DFT results

Within DFT-r2SCAN, rhombohedral In<sub>3</sub>Au<sub>2</sub>Sb (#160) is found to have a mean atomic volume of 24.4 Å³/atom.
Within SG4, triclinic Sn<sub>2</sub>BeMgP<sub>2</sub>As<sub>2</sub> (#1) is found to have a mean atomic volume of 23.1 Å³/atom.
Within SCAN+rVV10, tetragonal Ga<sub>2</sub>InSb<sub>3</sub> (#119) (under an applied pressure of 1 GPa) is found to have a mean atomic volume of 29.9 Å³/atom.
Within DFT-PBEsol, Sc4AlGaN2 (P-6m2) is found to have a mean atomic volume of 15.6 Å³/atom.
monoclinic HgAg<sub>2</sub>GeSe<sub>3</sub>Te (#8) (under an applied pressure of 1 GPa) was studied in DFT-PBEsol, where its mean atomic volume equals 26.4 Å³/atom.
CaF2-type iron disilicide (under biaxial strain of +2.4% in the (001) plane) was studied in PET-OMat-S (machine-learned potential), where its mean atomic volume equals 13.4 Å³/atom. Experiment gives unstrained FeSi2 (P4/mmm) a volume of 12.47 Å³/atom (diffraction).
Within DFT-r2SCAN, tetragonal AGS is found to have a mean atomic volume of 21.5 Å³/atom. Experimentally, AgGaS2 (I-42d) has a volume of 21.30 Å³/atom (diffraction).
Within vdW-DF3-opt2, tetragonal TaTiSb (#139) is found to have a mean atomic volume of 19.3 Å³/atom.
Within DFT (LDA), CdHg4Se4Te (I-4m2) is found to have a mean atomic volume of 29.1 Å³/atom.
K2NiF4-type C2S (under biaxial strain of +2% in the (100) plane) was studied in PBE0, where its mean atomic volume equals 10.8 Å³/atom. In the lab, unstrained Ca2SiO4 (P21/c) shows a volume of 12.37 Å³/atom (diffraction).
rhombohedral Al<sub>3</sub>Y<sub>4</sub>N<sub>7</sub> (#160) was studied in DFT-r2SCAN, where its mean atomic volume equals 11.9 Å³/atom.
rhombohedral Cd<sub>7</sub>S<sub>3</sub>SeTe<sub>3</sub> (#160) was studied in DFT-PBEsol, where its mean atomic volume equals 29.0 Å³/atom.
CdZn3S4 (Amm2) (-0.8% biaxial strain in the (001) plane) was studied in DFT-PBEsol, where its mean atomic volume equals 20.4 Å³/atom.
Within DFT-PBEsol, B2 NiAl (Pm-3m) is found to have a mean atomic volume of 11.7 Å³/atom. In the lab, it shows a volume of 11.96 Å³/atom (diffraction).
tetragonal BaSr<sub>4</sub>Te<sub>5</sub> (#139) was studied in PET-OMat-S (machine-learned potential), where its mean atomic volume equals 39.4 Å³/atom.
Within r2SCAN+D3(BJ)-ATM, ScZrGe (P4/nmm) is found to have a mean atomic volume of 20.6 Å³/atom.
tetragonal CdAgCuSiTe<sub>4</sub> (#82) was studied in PET-OMat-S (machine-learned potential), where its mean atomic volume equals 30.5 Å³/atom.
tetragonal In<sub>2</sub>S<sub>2</sub>Te (#109) was studied in DFT-HSE06, where its mean atomic volume equals 32.7 Å³/atom.
Within r2SCANh, tetragonal Cd<sub>4</sub>MgTe<sub>5</sub> (#119) (under biaxial strain of -3% in the (001) plane) is found to have a mean atomic volume of 34.0 Å³/atom.
Within MEAM (force field), B19 PtV (uniaxial strain ∥ [001]: +1.5%) is found to have a mean atomic volume of 14.2 Å³/atom. Measurements on unstrained PtV (P4/mmm) find a volume of 14.08 Å³/atom (diffraction).
Within r2SCAN+rVV10, orthorhombic PbAl<sub>2</sub>Co<sub>2</sub>Si (#74) is found to have a mean atomic volume of 15.3 Å³/atom.
Within MS0, monoclinic cesium tetrafluoroarsenate(III) (#5) is found to have a mean atomic volume of 21.5 Å³/atom. Experiment gives CsAsF4 (P21) a volume of 21.10 Å³/atom (diffraction).
Within SevenNet-l3i5 (machine-learned potential), tetragonal Ga<sub>3</sub>Rh<sub>4</sub>Ge (#123) is found to have a mean atomic volume of 14.3 Å³/atom.
trigonal Zn<sub>3</sub>HgS<sub>2</sub>Se<sub>2</sub> (#156) was studied in PET-OMAD-S (machine-learned potential), where its mean atomic volume equals 22.2 Å³/atom.